{"formula": "MoSSe", "case": "two-dimensional structure", "xc": "HSE06@PBE", "calculated lowest direct bandgap [eV]": 2.272}
{"formula": "ordered Sn1.5Si1.5N4", "sg": "Pm", "case": "(010) in-plane biaxial strain of +2.4%", "xc": "r2SCAN", "calculated lowest direct bandgap [eV]": 1.552}
{"formula": "CsRbClI", "sg": "R3m", "xc": "SCAN", "calculated lowest direct bandgap [eV]": 4.290}
{"formula": "CuAgCl2", "sg": "P-4m2", "xc": "GLLB-SC", "calculated lowest direct bandgap [eV]": 2.209}
{"formula": "CuAu-ordered GaP0.5As0.5", "sg": "P-4m2", "xc": "r2SCAN+D3(BJ)", "calculated lowest direct bandgap [eV]": 1.640, "measured": "GaP0.5As0.5 (alloy, F-43m): smallest direct gap 2.04 eV (polycrystal, 1e+17 carriers per cm³, 300 K, electroreflectance)"}
{"formula": "Sc2InGaN4", "sg": "P2/m", "xc": "HSE06", "calculated lowest direct bandgap [eV]": 3.087}
{"formula": "ordered MoSe0.5Te1.5", "sg": "P3m1", "case": "(0001) in-plane biaxial strain of -0.75%", "xc": "HSE06", "calculated lowest direct bandgap [eV]": 1.286}
{"formula": "cubic HfO2", "sg": "Fm-3m", "xc": "PBEsol", "calculated lowest direct bandgap [eV]": 3.655, "measured": "HfO2 (monoclinic, P21/c): smallest direct gap 5.61 eV (powder, 300 K, diffuse reflectance)"}